crystal	symmetry	system	functional	remark	result	measured
K2LiScBr6	P4/mbm	-	DFT (PBEsol)	-	m_h* (harmonic average over directions) 1.016 mₑ; median photon energy of the optical transitions 7.272 eV; total energy with respect to the I4/m-ordered phase 46.11 meV/atom	-
BaScSnF	P4/nmm, no. 129	-	DFT-LDA	-	calculated electronic band gap 0.22 eV	-
AuGe₄P₂	C2/m, no. 12	-	DFT (PBEsol)	-	calculated electronic band gap 0.00 eV	-
monoclinic tetrathiafulvalene (C₆H₄S₄)	-	-	r²SCAN+D3(BJ)	-	length of lattice vector a 7.255 angstrom; cell parameter along the b axis 3.893 angstrom; lattice parameter c 13.68 angstrom; density 1.788 g/cm³; avg. NN distance r_NN 1.307 angstrom; cell angle beta (conventional cell) 100.7 deg	a = 7.364, b = 4.023, c = 13.922 Å (295 K, X-ray diffraction, on the paper's own axes)
MgPb₃Hg₂Te₆	C2, no. 5	-	HSE06 hybrid DFT	-	calculated electronic band gap 1.11 eV	-
MnReIr₈	P4/m, no. 83	spins parallel	DFT (PBEsol)	-	mean atomic volume 13.9 A^3/atom	-
CdHg₃Ge₂Si₂P₈	C2, no. 5	on the lattice of CdHg3Sn2Si2P8	TM	-	electronic DOS in a window of about ±0.4 eV centered on the Fermi energy 0.201 states/eV per atom	-
CoAg	R3̄m, no. 166	+0.8% biaxial strain in the (0001) plane	HSE06 hybrid DFT	doubtful: the cells may be in different spin or electronic states, so their differences needn't come from the stated change	net spin moment 0.97 μ_B/atom	-